Calculations on LaNiGa2 [Cmmm] (+0.75% biaxial strain in the (001) plane) with LDA yield a density of states within about 0.2 eV of the Fermi energy of 0.707 states/eV per atom, a strain energy per atom of 0.944 meV/atom and an average of the two in-plane principal stresses (tension taken as positive) of 1.348 GPa.
With LDA (VWN), we obtain for ZrNbTi2Si4 [Pmmm] a density of states within about 0.2 eV of the Fermi energy of 0.577 states/eV per atom.
With PBEsol+U, we obtain for cubic LaFeO3 [Pm-3m] (at 7.5 GPa) a density of states within about 0.2 eV of the Fermi energy of 0.110 states/eV per atom and a spin polarization ratio near the Fermi energy of -2.41 %.
Experimentally, NdAlGe (I41md) has an ordered moment of 3.03 μB (tetragonal LaPtSi type, for Nd, 1.5 K, single crystal neutron diffraction). Calculations on NdAlGe [I41md] with LDA yield a density of states within about 0.2 eV of the Fermi energy of 4.061 states/eV per atom, a spin polarization ratio near the Fermi energy of 91.84 % and a maximum atom-resolved spin moment of 3.082 Bohr magnetons.